RPBE//rev-vdW-DF2 gives the dissociation of adsorbed HCHO into adsorbed HCO and H on Cu(111) (remark: the reactant is unbound in this method, so this means little) an activation energy from the adsorbed reactant of 0.72 eV.

B2GP-PLYP-D3(BJ)//ωB97X-D3(BJ) gives gaseous Ir(NH2)3 (name: triamidoiridium) (remark: not checked against measurements) a vertical ionization potential of 7.65 eV, an adiabatic ionisation potential (AIP) of 7.68 eV, an adiabatic electron affinity EA_ad of -0.09 eV and a vertical detachment energy of the anion of 1.15 eV.

binary-encounter-Bethe (BEB) theory on Hartree-Fock orbitals with an ωB97M-V threshold gives gaseous ZrCl3(OEt) (name: trichloro(ethoxo)zirconium) (remark: not checked against measurements; Hartree-Fock's electronic state may differ from DFT's) a Maxwellian-averaged ionization rate coefficient at an electron temperature of 2 eV of 2.8e-16 m³/s, a Maxwellian-averaged ionization rate coefficient at an electron temperature of 3 eV of 2.9e-15 m³/s, a Maxwellian-averaged ionization rate coefficient at an electron temperature of 5 eV of 2.2e-14 m³/s and a Maxwellian-averaged ionization rate coefficient at an electron temperature of 10 eV of 1.3e-13 m³/s.

PBE0-D3(BJ) on r2SCAN+rVV10 geometries predicts that the reaction Si-H + CH3OH → Si-OCH3 + H2 of one molecule with one Si-H bond in a-SiCN:H (39 at.% H, Si$_{36}$N$_{22}$C$_{28}$H$_{54}$) (at one 1.49 Å bond picked for a low product, with the attacked Si bonded to 1 H, 1 N and 2 C, and the leaving H to 1 Si) (remark: barely checked against measurements; the glass is a bond-switching model; probably about 0.2 eV too low, to judge by coupled cluster on molecules) has a TS energy (relative to the isolated molecule and bare glass) of 1.25 eV and a transition-state energy above the molecule's lowest state beside the bond of 1.80 eV.

vdW-DF2 gives the SiF$_{4}$ adsorption complex on clean Mo(110) (adsorbed as the whole molecule, 0.89 per square nanometre) (remark: the same calculation in r2SCAN+rVV10 missed its lab check; at best metastable, as a reacted form is lower in r2SCAN+rVV10) an adsorbate binding energy E$_{b}$ (more negative = stronger binding) of 0.04 eV.

r2SCAN gives lanthanum tritelluride (Cmcm) (a < c < b) (remark: without dispersion, so weakly bound layers or chains may lie too far apart) a lattice constant a of 4.428 Å, a b-axis length of 27.227 Å and a cell parameter along the c axis of 4.428 Å. In the lab, it shows a = 4.405, c = 4.42 Å (on the paper's own axes).

r2SCAN gives P on Ga's site in alpha-Ga2O3 (R-3c) (charge +2) a smallest eigenvalue of the on-site force-constant matrix of P of 27.9 eV/Å², an on-site force constant of P along the intermediate principal axis of 32.5 eV/Å² and an on-site IFC of P (stiffest axis) of 32.5 eV/Å².

r2SCAN gives O-deficient, Y-doped monoclinic HfO$_{2}$ (P21/c), 6.25% of cation sites holding Y and 1.56% of O sites empty for charge neutrality (σ = 0, single SQS configuration, Hf$_{30}$Y$_{2}$O$_{63}$) (remark: not checked against measurements) a calculated band gap (counting any defect levels) of 4.06 eV.